Calculated properties

We ran DFT (PBEsol) on Cu2ZnSnSe4 [I-42m] (+4.5% biaxial strain in the (001) plane) and found that its volume is 23.9 Å³ per atom. When unstrained Cu2ZnSnSe4 (I-42m) is measured, the volume is 22.93 Å³/atom (diffraction).
When Hf$_3$O [No. 167] is calculated with SevenNet-l3i5 (machine-learned potential), the volume is 17.5 Å³ per atom.
When V6As3P [Cmc21] is calculated with DFT (PBE), the net moment is 0.00 μB per atom.
We ran DFT-LDA on ordered Zr$_{0.2}$Ti$_{0.8}$N [No. 166] (under biaxial strain of +0.8% in the (0001) plane) and found that its density of states within about 0.2 eV of the Fermi level is 0.394 states/eV per atom, its energy relative to the unstrained cell is 1.972 meV/atom and its mean in-plane stress, positive in tension is 4.232 GPa.
We ran SCAN on MgSiN2 [R3m] (-1.5% biaxial strain in the (0001) plane) and found that its energy relative to the unstrained cell is 7.503 meV/atom and its mean in-plane stress, positive in tension is -6.746 GPa.
We ran rev-vdW-DF2 on GaAlB$_2$N$_4$ [No. 156] and found that its energy of formation is -0.30 eV per atom.
We ran DFT (PBE) on Pd2GeBi [Cm] (+1% uniaxial strain along [100]) and found that its lattice constant a is 7.124 Å, its lattice constant b is 8.479 Å, its lattice constant c is 5.419 Å, its density is 10.55 g/cm³, its mean distance to the nearest neighbour is 2.711 Å and its shortest distance from Ge to its first shell of neighbours is 2.633 Å.
We ran r2SCAN meta-GGA on α-sodium aluminate (remark: without LO-TO splitting) and found that its top optical phonon is 682 cm⁻¹.
When Cd$_2$AsI [No. 156] is calculated with PET-OMat-S (machine-learned potential), the lowest optical phonon at the zone centre (negative if imaginary) is 34.56 cm⁻¹.
We ran DFT (PBE) on Al$_2$MnAg [No. 123] and found that its volume is 14.8 Å³ per atom.
When indium monoselenide (InSe) [No. 160] is calculated with PBE+D3, the energy of formation is -0.58 eV per atom. Measurements on it find a formation enthalpy of -118 kJ/mol, or -0.611 eV per atom (at 298 K).
When Ge$_2$SnTiO$_6$ [No. 25] is calculated with SevenNet-l3i5 (machine-learned potential), the energy of formation is -1.68 eV per atom.
When Cs2Se [P63/mmc] is calculated with PET-MAD-S 1.6 (machine-learned potential), the elastic constant C44 is 9.74 GPa.
When GdCo$_5$ [No. 191] ([0001] axis strained by -4.5%, remaining dimensions unchanged) is calculated with DFT (PBE), the net moment is 2.32 μB per atom. In the lab, unstrained GdCo5 (P6/mmm) shows a saturation moment per atom of 0.2283 μB (low-temperature experimental moment).
When ordered Zr$_{0.25}$Ti$_{0.75}$Si [No. 47] is calculated with PET-MAD-S 1.6 (machine-learned potential), the bulk modulus is 123 GPa.
We ran PET-MAD-S 1.6 (machine-learned potential) on C$_3$Si$_5$ [No. 160] and found that its volume is 12.4 Å³ per atom.
We ran DFT (PBE) on PtCoNi$_6$ [No. 166] and found that its net moment is 0.69 μB per atom.
We ran PET-OMat-S (machine-learned potential) on YRu$_2$P$_2$ [No. 139] (uniaxial strain ε = -1% along [001]) and found that its energy relative to the unstrained cell is 1.103 meV/atom and its uniaxial stress, positive in tension is -2.218 GPa.
When AlTiGeN [P-6m2] (-1% biaxial strain in the (0001) plane) is calculated with rev-vdW-DF2 (remark: doubtful: the k-mesh, or the interpolation on it, may be too coarse), the density of states within about 0.2 eV of the Fermi level is 0.344 states/eV per atom.
When AuGaTe$_2$ [No. 166] is calculated with PET-OMat-S (machine-learned potential), the elastic constant C44 is 32.24 GPa, the Poisson's ratio (Hill average) is 0.306, the longitudinal speed of sound in a polycrystal is 3.205 km/s, the transverse speed of sound in a polycrystal is 1.696 km/s and the elastic Debye temperature is 192.7 K.
We ran rigid-ion Morse (force field) on MgCo$_5$O$_6$ [No. 8] and found that its lowest optical phonon at the zone centre (negative if imaginary) is 78.58 cm⁻¹.
We ran PBE+U on Eu$_5$Au$_2$Bi [No. 140] and found that its volume is 33.6 Å³ per atom.
When PbGe$_{11}$ [No. 156] is calculated with GFN1-xTB (tight binding) (remark: without LO-TO splitting), the top optical phonon is 229 cm⁻¹.
We ran DFT (PBEsol) on yttrium tantalate (YTaO$_4$) [No. 115] (remark: doubtful) and found that its hole mass (harmonic mean over directions) is 1.321 m_e.
When Ga$_2$SeTe$_2$ [No. 166] is calculated with vdW-DF-cx (remark: without LO-TO splitting), the top optical phonon is 179 cm⁻¹.
When BaCaHf$_2$O$_6$ [No. 6] is calculated with MACE-MPA-0 (machine-learned potential) (remark: doubtful; without LO-TO splitting), the top optical phonon is 767 cm⁻¹.
When WVC$_2$ [No. 25] (under biaxial strain of +1% in the (001) plane) is calculated with MACE-MPA-0 (machine-learned potential), the energy relative to the unstrained cell is 4.566 meV/atom and the mean in-plane stress, positive in tension is 7.355 GPa.
When BaFe2PAs [I4mm] (+3% biaxial strain in the (110) plane, other dimensions held) is calculated with DFT (PBEsol), the mean distance to the nearest neighbour is 2.455 Å, the shortest distance from Ba to its first shell of neighbours is 3.368 Å and the longest distance from Ba to its first shell of neighbours is 4.317 Å.
When ZnGeN2 [P-6m2] (on the lattice of ZnSiN2) is calculated with vdW-DF, the density of states within about 0.2 eV of the Fermi level is 0.321 states/eV per atom and the mean Fermi velocity is 3.335 10⁵ m/s.
When ordered In$_{0.5}$Ga$_{0.5}$Sb [No. 156] (uniaxial strain ε = -1% along [11$\bar{2}$0]) is calculated with PET-OMAD-S (machine-learned potential), the lowest optical phonon at the zone centre (negative if imaginary) is 32.74 cm⁻¹.
When GeSb$_2$Se$_2$Te$_2$ [No. 166] (under biaxial strain of -3% in the (0001) plane) is calculated with DFT-LDA, the volume is 25.5 Å³ per atom.
We ran PET-OMat-S+D3(BJ) (machine-learned potential) on InGa3Se4 [P3m1] and found that its volume is 25.6 Å³ per atom.